## In2Al2PAs3 (Cm, no. 8), in the Ga2Al2PAs3 lattice
r2SCAN results
computed VBM–CBM gap: 1.30 eV

## Ca2Ag8ZnHg (P-6m2, no. 187)
PBEsol results
V/N: 20.2 Å3/atom

## CsKBe2Br6 (Cm, no. 8)
HSE06 results
average distance from Cs to its 8 nearest neighbors: 3.750 Å
average distance from K to its 8 nearest neighbors: 3.661 Å

## Al6PAs3Sb2 (P-4m2)
r2SCAN results
hole effective mass (harmonic mean over directions): 0.265 mₑ

## Pb3SnSe3S (Cm, no. 8)
HISS results
remark: doubtful: the cells may differ in a second way, such as a distortion that only some of them made, so their differences needn't come from the stated change
electron effective mass m*: 0.17 mₑ

## K3AgBr3I (Cm, no. 8)
HSE06 results
computed minimum direct energy gap: 4.113 eV
GH: 6.33 GPa
Young's modulus (Voigt–Reuss–Hill average): 16.23 GPa
Poisson's ratio νH in the Hill approximation: 0.281
aggregate compressional wave velocity VP: 2.514 km/s
transverse elastic wave velocity in the polycrystal: 1.387 km/s

## Rh3Ag (Cmmm, no. 65)
r2SCAN results
density: 11.93 g/cm3
average nearest-neighbor distance: 2.714 Å
lattice parameter a: 5.488 Å
lattice constant b: 7.785 Å
c-axis lattice parameter: 2.714 Å
average nearest-neighbor distance at the 12-coordinate Rh site: 2.737 Å

## V2Pd (P4/nmm), at 6 GPa
r2SCAN results
remark: without LO-TO splitting
maximum zone-center phonon frequency (no LO-TO splitting): 346 cm⁻¹

## CrBr2Cl (P1, no. 1)
r2SCAN+rVV10 results
remark: without LO-TO splitting
maximum zone-center phonon frequency (no LO-TO splitting): 338 cm⁻¹

## BaTiO3 (R-3, no. 148), in the BaZrO3 lattice
r2SCAN results
static εr: 32.2
observed: unstrained BaTiO3 (P4mm): static permittivity = 1200 (at 1 MHz)

## Ca2Ta2O7 (C2/m)
evGW0@PBEsol results
computed VBM–CBM gap: 6.80 eV

## InAlO3 (R-3, no. 148)
WC results
computed minimum direct energy gap: 2.817 eV

## Sr4Zn (I4/m)
LDA results
DOS within ~0.2 eV of EF: 1.218 states/eV per atom

## AgCu2AuSn2 (I4mm, no. 107)
PET-OMat-S (machine-learned potential) results
formation energy: -0.04 eV atom⁻¹

## RbSnAlF6 (P1, no. 1)
PET-MAD-S 1.6+D3(BJ) (machine-learned potential) results
remark: doubtful; without LO-TO splitting
maximum zone-center phonon frequency (no LO-TO splitting): 647 cm⁻¹

## delta-Al3Ni2
MACE-MPA-0 (machine-learned potential) results
remark: without LO-TO splitting
maximum zone-center phonon frequency (no LO-TO splitting): 361 cm⁻¹

## Ta4Pt (Fmmm, no. 69)
PET-MAD-S 1.6 (machine-learned potential) results
V/N: 17.3 Å3/atom

## CrB4 (Pnnm)
r2SCAN results
DOS within ~0.4 eV of EF: 0.108 states/eV per atom
GH: 279.8 GPa
Young's modulus (Voigt–Reuss–Hill average): 633.1 GPa
highest Γ-point phonon frequency of the simulation cell: 953.1 cm⁻¹
Poisson's ratio νH in the Hill approximation: 0.132
aggregate compressional wave velocity VP: 12.35 km/s

## CaCdAsH (P63mc, no. 186)
B3PW91 results
computed VBM–CBM gap: 2.29 eV

## Ru2CuAl (I4/mmm, no. 139), in the Pt2CuAl lattice
PBEsol results
DOS within ~0.2 eV of EF: 1.515 states/eV per atom
mean magnitude of the group velocity on the Fermi surface: 2.964 10⁵ m/s
orientationally averaged unscreened plasma frequency: 5.755 eV
unscreened plasma energy in the basal plane: 5.929 eV
intraband plasma frequency ωp (E ∥ c): 5.391 eV
product of resistivity and electron mean free path, averaged over directions: 5.432 10⁻¹⁶ Ω m²

## CaRh2GaSi (I4mm, no. 107)
AM05 results
V/N: 17.1 Å3/atom

## MnAl (Pm-3m, no. 221), (110) in-plane biaxial strain of +1.6%, no out-of-plane cell relaxation
PBEsol results
remark: without LO-TO splitting
maximum zone-center phonon frequency (no LO-TO splitting): 338 cm⁻¹

## MgZn2SSe2 (Cm), on the lattice of CdZn2SSe2
HSEsol results
computed VBM–CBM gap: 2.66 eV

## zinc-blende AlAs
rSCAN results
V/N: 22.8 Å3/atom
observed: volume = 22.67 Å³/atom (diffraction)

## Sr2AuP (R3m, no. 160)
r2SCAN results
V/N: 31.9 Å3/atom

## LaNiGe (P-6m2, no. 187)
PBEsol results
stiffness matrix element C13: 70.58 GPa
stiffness matrix element C33: 113.0 GPa
stiffness matrix element C44: 22.69 GPa
orientationally averaged unscreened plasma frequency: 3.928 eV
unscreened plasma energy in the basal plane: 4.484 eV
intraband plasma frequency ωp (E ∥ c): 2.463 eV

## Nb2Ni3Co (R-3m), at 5 GPa
PET-MAD-S 1.6 (machine-learned potential) results
V/N: 12.3 Å3/atom

## WRu3 (P63/mmc, no. 194)
r2SCAN results
DOS within ~0.2 eV of EF: 0.980 states/eV per atom

## GdTeSe2O (P4/nmm, no. 129)
HSE06 results
magnetic moment: 1.40 μB per atom

## LaScOTe2 (P4/nmm, no. 129)
r2SCAN results
GH: 27.55 GPa
Young's modulus (Voigt–Reuss–Hill average): 71.54 GPa
highest Γ-point phonon frequency of the simulation cell: 498.0 cm⁻¹
Poisson's ratio νH in the Hill approximation: 0.298
aggregate compressional wave velocity VP: 4.085 km/s
transverse elastic wave velocity in the polycrystal: 2.191 km/s

## In4Ga3Sb3As4 (R3m, no. 160)
r2SCAN results
V/N: 28.8 Å3/atom

## rock-salt SrS (Fm-3m)
PBEsol results
V/N: 26.6 Å3/atom
observed: volume = 27.27 Å³/atom (diffraction)